Simulation summary

crystal; symmetry; case; method; remark; result; experiment
wurtzite CdTe; -; at 4 GPa; PBEsol; doubtful: two programs disagree under PBEsol; "directionally averaged lattice thermal conductivity κL at 300 K 1.559 W/m-K; κph(300 K) perpendicular to the c axis 1.457 W/m-K; κL,c(300 K) 1.763 W/m-K; average lattice thermal conductivity of the isotopically pure crystal at 300 K 1.567 W/m-K"; "CdTe (F-43m) at ambient pressure: thermal conductivity = 7.5 W/(m K) (300 K); CdTe (sphalerite, F-43m) at ambient pressure: thermal conductivity = 5.85 W/(m K) (300 K); CdTe (zincblende, F-43m) at ambient pressure: thermal conductivity = 0.06 W/(cm K)"
InAl3As4; I-42m; -; PET-OMat-S+D3(BJ) (machine-learned potential); -; "directionally averaged lattice thermal conductivity κL at 300 K 21.29 W/m-K; κph(300 K) perpendicular to the c axis 23.04 W/m-K; κL,c(300 K) 17.78 W/m-K; average lattice thermal conductivity of the isotopically pure crystal at 300 K 21.33 W/m-K"; -
Al2S3; R-3; -; PET-OMAD-S+D3(BJ) (machine-learned potential); -; "directionally averaged lattice thermal conductivity κL at 300 K 8.690 W/m-K; κph(300 K) perpendicular to the c axis 9.350 W/m-K; κL,c(300 K) 7.371 W/m-K; average lattice thermal conductivity of the isotopically pure crystal at 300 K 8.719 W/m-K"; -
Mg2SSe; R-3m; -; PET-OMAD-S (machine-learned potential); -; "directionally averaged lattice thermal conductivity κL at 300 K 5.202 W/m-K; κph(300 K) perpendicular to the c axis 5.078 W/m-K; κL,c(300 K) 5.451 W/m-K; average lattice thermal conductivity of the isotopically pure crystal at 300 K 5.344 W/m-K"; -
wurtzite MgSe; P6_3mc; -; r2SCAN; -; "directionally averaged lattice thermal conductivity κL at 300 K 25.41 W/m-K; κph(300 K) perpendicular to the c axis 24.13 W/m-K; κL,c(300 K) 27.97 W/m-K; average lattice thermal conductivity of the isotopically pure crystal at 300 K 28.14 W/m-K"; -
ScAlN2; P-4m2; at 4.5 GPa; PET-MAD-S 1.6 (machine-learned potential); -; "directionally averaged lattice thermal conductivity κL at 300 K 94.52 W/m-K; κph(300 K) perpendicular to the c axis 107.6 W/m-K; κL,c(300 K) 68.37 W/m-K; average lattice thermal conductivity of the isotopically pure crystal at 300 K 94.59 W/m-K"; -
AlB2N3; Cmc21; -; PET-MAD-S 1.6 (machine-learned potential); -; "directionally averaged lattice thermal conductivity κL at 300 K 111.8 W/m-K; average lattice thermal conductivity of the isotopically pure crystal at 300 K 116.5 W/m-K"; -
rock-salt ZnO; -; -; rev-vdW-DF2; -; "directionally averaged lattice thermal conductivity κL at 300 K 8.255 W/m-K; average lattice thermal conductivity of the isotopically pure crystal at 300 K 8.355 W/m-K"; ZnO (P63mc): thermal conductivity = 60 W/(m K) (ceramic, 298 K, 0.5% porosity)
zircon-type ScVO4; I41/amd; -; PET-OMAD-S+D3(BJ) (machine-learned potential); -; "directionally averaged lattice thermal conductivity κL at 300 K 4.230 W/m-K; κph(300 K) perpendicular to the c axis 4.113 W/m-K; κL,c(300 K) 4.463 W/m-K; average lattice thermal conductivity of the isotopically pure crystal at 300 K 4.234 W/m-K"; -
AlB3N4; P-43m; -; PET-OMAD-S (machine-learned potential); -; "directionally averaged lattice thermal conductivity κL at 300 K 141.8 W/m-K; average lattice thermal conductivity of the isotopically pure crystal at 300 K 150.3 W/m-K"; -
Mg3BN3; P4/mmm; +1.2% uniaxial strain along [001]; PET-OMat-S (machine-learned potential); -; "directionally averaged lattice thermal conductivity κL at 300 K 12.98 W/m-K; κph(300 K) perpendicular to the c axis 15.18 W/m-K; κL,c(300 K) 8.586 W/m-K; average lattice thermal conductivity of the isotopically pure crystal at 300 K 13.34 W/m-K"; -
rock-salt BaTe; Fm-3m; -; r2SCAN; -; "directionally averaged lattice thermal conductivity κL at 300 K 8.520 W/m-K; average lattice thermal conductivity of the isotopically pure crystal at 300 K 8.822 W/m-K"; -
wurtzite CdS; P6_3mc; -; PBEsol; -; "directionally averaged lattice thermal conductivity κL at 300 K 14.64 W/m-K; κph(300 K) perpendicular to the c axis 14.52 W/m-K; κL,c(300 K) 14.87 W/m-K; average lattice thermal conductivity of the isotopically pure crystal at 300 K 15.41 W/m-K"; thermal conductivity = 0.16 W/(cm K) (283 K), thermal conductivity = 14 W/(m K) (greenockite, in the basal plane), thermal conductivity = 20 W/(m K) (along c, 300 K)
GaCuO2; C2/m; -; PET-MAD-S 1.6 (machine-learned potential); -; "directionally averaged lattice thermal conductivity κL at 300 K 31.92 W/m-K; average lattice thermal conductivity of the isotopically pure crystal at 300 K 32.56 W/m-K"; -
B3N2P; I-4m2; -0.75% biaxial strain in the (110) plane; PET-MAD-S 1.6 (machine-learned potential); -; "directionally averaged lattice thermal conductivity κL at 300 K 171.7 W/m-K; κph(300 K) perpendicular to the c axis 198.5 W/m-K; average lattice thermal conductivity of the isotopically pure crystal at 300 K 189.0 W/m-K"; -
layered LiCoO2; -; -; PET-MAD-S 1.6+D3(BJ) (machine-learned potential); -; "directionally averaged lattice thermal conductivity κL at 300 K 27.45 W/m-K; κph(300 K) perpendicular to the c axis 37.38 W/m-K; κL,c(300 K) 7.595 W/m-K; average lattice thermal conductivity of the isotopically pure crystal at 300 K 27.99 W/m-K"; thermal conductivity = 4 W/(m K) (polycrystal, 280 K, steady-state)
LiZrRuBi; F-43m; -; r2SCAN; -; "directionally averaged lattice thermal conductivity κL at 300 K 8.933 W/m-K; average lattice thermal conductivity of the isotopically pure crystal at 300 K 9.252 W/m-K"; -
Al2PSb; R3m; -; PET-MAD-S 1.6+D3(BJ) (machine-learned potential); -; "directionally averaged lattice thermal conductivity κL at 300 K 34.04 W/m-K; κph(300 K) perpendicular to the c axis 36.90 W/m-K; κL,c(300 K) 28.32 W/m-K; average lattice thermal conductivity of the isotopically pure crystal at 300 K 34.68 W/m-K"; -
Mg3BeO4; P63mc; -; PBEsol; -; "directionally averaged lattice thermal conductivity κL at 300 K 28.16 W/m-K; κph(300 K) perpendicular to the c axis 25.24 W/m-K; κL,c(300 K) 33.98 W/m-K; average lattice thermal conductivity of the isotopically pure crystal at 300 K 29.06 W/m-K"; -
GaAl4N5; Immm; -3% uniaxial strain along [010]; PET-OMat-S (machine-learned potential); -; "directionally averaged lattice thermal conductivity κL at 300 K 22.56 W/m-K; average lattice thermal conductivity of the isotopically pure crystal at 300 K 22.69 W/m-K"; -
chalcopyrite CuBSe2; I-42d; -; PET-OMat-S (machine-learned potential); -; "directionally averaged lattice thermal conductivity κL at 300 K 5.010 W/m-K; κph(300 K) perpendicular to the c axis 4.782 W/m-K; κL,c(300 K) 5.466 W/m-K; average lattice thermal conductivity of the isotopically pure crystal at 300 K 5.180 W/m-K"; -
Ga3AlSb4; P-43m; -; PET-OMAD-S (machine-learned potential); -; "directionally averaged lattice thermal conductivity κL at 300 K 29.30 W/m-K; average lattice thermal conductivity of the isotopically pure crystal at 300 K 29.98 W/m-K"; -
MgZn2O3; P3m1; +3% biaxial strain in the (0001) plane; PET-OMAD-S+D3(BJ) (machine-learned potential); -; "directionally averaged lattice thermal conductivity κL at 300 K 31.61 W/m-K; κph(300 K) perpendicular to the c axis 34.76 W/m-K; κL,c(300 K) 25.32 W/m-K; average lattice thermal conductivity of the isotopically pure crystal at 300 K 33.73 W/m-K"; -
Li2SrSiO4; I-42m; -; r2SCAN; -; "directionally averaged lattice thermal conductivity κL at 300 K 5.566 W/m-K; κph(300 K) perpendicular to the c axis 6.076 W/m-K; κL,c(300 K) 4.547 W/m-K; average lattice thermal conductivity of the isotopically pure crystal at 300 K 5.626 W/m-K"; -